{"formula": "HfSiC2", "sg": "R3m", "case": "under +2.25% of biaxial strain in the (0001) plane (on the ordered crystal's own axes)", "xc": "PBE", "lattice parameter a [Å]": 3.384, "cell parameter along the c axis [Å]": 16.64}
{"formula": "MgB2TiO6", "sg": "R-3", "xc": "PBE", "lattice parameter a [Å]": 4.684, "cell parameter along the c axis [Å]": 14.76}
{"formula": "ZnSiN2", "sg": "R3m", "case": "Al substituting for Zn, under +0.8% of biaxial strain in the (0001) plane (on the ordered crystal's own axes), 1 in 7", "xc": "PBE+D3(BJ)", "lattice parameter a [Å]": 3.084, "cell parameter along the c axis [Å]": 15.37, "mean dopant–neighbour distance over the 4 closest atoms [Å]": 1.868, "volume change per atom [%]": -0.858}
{"formula": "scheelite-type calcium molybdate", "sg": "I41/a", "xc": "PBEsol", "lattice parameter a [Å]": 5.210, "cell parameter along the c axis [Å]": 11.31, "calculated density [g cm⁻³]": 4.329, "average nearest-neighbour interatomic distance [Å]": 1.887, "minimum distance between any two atoms [Å]": 1.780, "measured": "a = 5.226, c = 11.43 Å (scheelite, 298 K, X-ray diffraction), density = 4.256 g/cm³ (powellite (scheelite type), 298 K, X-ray density, X-ray diffraction)"}
{"formula": "Cu5Al3", "sg": "C2/m", "case": "Zn_Cu (next to 2 Al and 10 Cu), 1 out of 15", "xc": "PBEsol", "remark": "doubtful", "lattice parameter a [Å]": 10.85, "b [Å]": 2.793, "cell parameter along the c axis [Å]": 8.688}
{"formula": "LiBO2", "sg": "I-42d", "case": "Co substituting for B, 1 in 8", "xc": "PBEsol", "lattice parameter a [Å]": 4.216, "cell parameter along the c axis [Å]": 6.847, "mean dopant–neighbour distance over the 4 closest atoms [Å]": 1.813, "volume change per atom [%]": 6.050}
{"formula": "Mg2LaNi", "sg": "Cmcm", "xc": "PBEsol", "lattice parameter a [Å]": 4.170, "b [Å]": 10.04, "cell parameter along the c axis [Å]": 8.242, "calculated density [g cm⁻³]": 4.737, "average nearest-neighbour interatomic distance [Å]": 2.756, "minimum distance between any two atoms [Å]": 2.723, "measured": "a = 4.227, b = 10.303, c = 8.36 Å (on the paper's own axes)"}
{"formula": "Mo4Se3Te5", "sg": "P3m1", "xc": "rev-vdW-DF2", "lattice parameter a [Å]": 3.447, "cell parameter along the c axis [Å]": 27.36}
{"formula": "covellite CuS", "sg": "P63/mmc", "case": "Br substituting for S (4-fold site), 16.7% Br", "xc": "r2SCAN", "lattice parameter a [Å]": 3.719, "cell parameter along the c axis [Å]": 18.56, "mean dopant–neighbour distance over the 4 closest atoms [Å]": 2.759, "volume change per atom [%]": 10.53}
{"formula": "TiNiSi", "sg": "P4/nmm", "case": "vanadium replacing Ti, 12.5% V doping", "xc": "PBE", "lattice parameter a [Å]": 3.594, "cell parameter along the c axis [Å]": 6.198, "mean dopant–neighbour distance over the 9 closest atoms [Å]": 2.666, "volume change per atom [%]": -1.005}
{"formula": "iron tetraboride", "case": "film with its surfaces parallel to the (010) planes, ≈8-Å-thick layer", "xc": "PBEsol", "remark": "doubtful", "lattice parameter a [Å]": 2.992, "b [Å]": 4.479, "average nearest-neighbour interatomic distance [Å]": 1.739, "vertical height h between the lowest and highest atoms [Å]": 7.303}
{"formula": "InGaAl2O6", "sg": "Cm", "xc": "PBEsol", "lattice parameter a [Å]": 12.25, "b [Å]": 3.047, "cell parameter along the c axis [Å]": 5.914}
{"formula": "HfZrN2", "sg": "Pmma", "case": "C substituting for N (next to 4 Hf and 2 Zr), 1 in 16", "xc": "PBEsol", "lattice parameter a [Å]": 5.417, "b [Å]": 3.150, "cell parameter along the c axis [Å]": 5.456, "mean dopant–neighbour distance over the 6 closest atoms [Å]": 2.263, "volume change per atom [%]": 0.494}
{"formula": "W3S5Se", "sg": "Cm", "xc": "PBE+D3(BJ)", "lattice parameter a [Å]": 16.50, "b [Å]": 3.177, "cell parameter along the c axis [Å]": 6.371, "calculated density [g cm⁻³]": 8.210, "average nearest-neighbour interatomic distance [Å]": 2.420, "β angle of the conventional unit cell [degrees]": 106.6}
{"formula": "BeZnSTe", "sg": "R3m", "xc": "PBE", "lattice parameter a [Å]": 3.924, "cell parameter along the c axis [Å]": 19.55, "calculated density [g cm⁻³]": 4.471, "average nearest-neighbour interatomic distance [Å]": 2.358, "minimum distance between any two atoms [Å]": 2.332}
{"formula": "Ga2S2Te", "sg": "I41md", "case": "Pb_Ga, 1 out of 12", "xc": "r2SCAN", "lattice parameter a [Å]": 7.206, "cell parameter along the c axis [Å]": 10.38, "mean dopant–neighbour distance over the 4 closest atoms [Å]": 2.799, "volume change per atom [%]": 3.340}
{"formula": "W2ReO9", "sg": "Cmmm", "case": "N substituting for O (site 1 of 4), 1 in 18", "xc": "PBEsol", "lattice parameter a [Å]": 7.437, "b [Å]": 12.92, "cell parameter along the c axis [Å]": 3.778, "mean dopant–neighbour distance over the 2 closest atoms [Å]": 1.924, "volume change per atom [%]": 1.117}
{"formula": "TiPt3Si4", "sg": "Pm", "case": "As_Si (site 1 of 4), 1 out of 16", "xc": "r2SCAN", "lattice parameter a [Å]": 5.543, "b [Å]": 3.589, "cell parameter along the c axis [Å]": 6.206, "mean dopant–neighbour distance over the 8 closest atoms [Å]": 2.686, "volume change per atom [%]": 0.939}
{"formula": "Ba3SiO5", "sg": "I4/mcm", "xc": "PBEsol", "lattice parameter a [Å]": 7.221, "cell parameter along the c axis [Å]": 11.22, "calculated density [g cm⁻³]": 5.907, "average nearest-neighbour interatomic distance [Å]": 2.109, "mean separation ⟨d⟩ between silicon and its 4 closest neighbors [Å]": 1.648, "measured": "a = 7.302, c = 11.218 Å (diffraction)"}
{"formula": "Ag3Cu3In2", "sg": "Pmm2", "case": "Mg_In (next to 4 Ag, 2 Cu and 6 In), 25% Mg doping", "xc": "PBEsol", "remark": "doubtful", "lattice parameter a [Å]": 2.891, "b [Å]": 8.878, "cell parameter along the c axis [Å]": 4.971, "mean dopant–neighbour distance over the 12 closest atoms [Å]": 2.873, "volume change per atom [%]": -3.572}
{"formula": "titanium ditelluride", "sg": "C2/m", "xc": "PBE+D3(BJ)", "lattice parameter a [Å]": 6.394, "b [Å]": 3.701, "cell parameter along the c axis [Å]": 6.370, "calculated density [g cm⁻³]": 6.677, "average nearest-neighbour interatomic distance [Å]": 2.746, "mean separation ⟨d⟩ between titanium and its 6 closest neighbors [Å]": 2.748, "measured": "TiTe2 (P-3m1): density = 6.24 g/cm³"}
{"formula": "MgZn5O6", "sg": "C2", "xc": "PBEsol", "lattice parameter a [Å]": 10.19, "b [Å]": 4.559, "cell parameter along the c axis [Å]": 6.447, "calculated density [g cm⁻³]": 5.226, "average nearest-neighbour interatomic distance [Å]": 1.971, "β angle of the conventional unit cell [degrees]": 108.4}
{"formula": "zircon (ZrSiO4)", "case": "Cl_O, 1 out of 24", "xc": "PBE", "lattice parameter a [Å]": 6.779, "cell parameter along the c axis [Å]": 6.082, "avg. dopant–NN distance [Å]": 2.061, "volume change per atom [%]": 3.972}
{"formula": "CoNi3Si8", "sg": "Pmmm", "xc": "r2SCAN", "lattice parameter a [Å]": 3.790, "b [Å]": 5.315, "cell parameter along the c axis [Å]": 7.584, "calculated density [g cm⁻³]": 4.996, "average nearest-neighbour interatomic distance [Å]": 2.300, "mean separation ⟨d⟩ between nickel and its 8 closest neighbors [Å]": 2.321}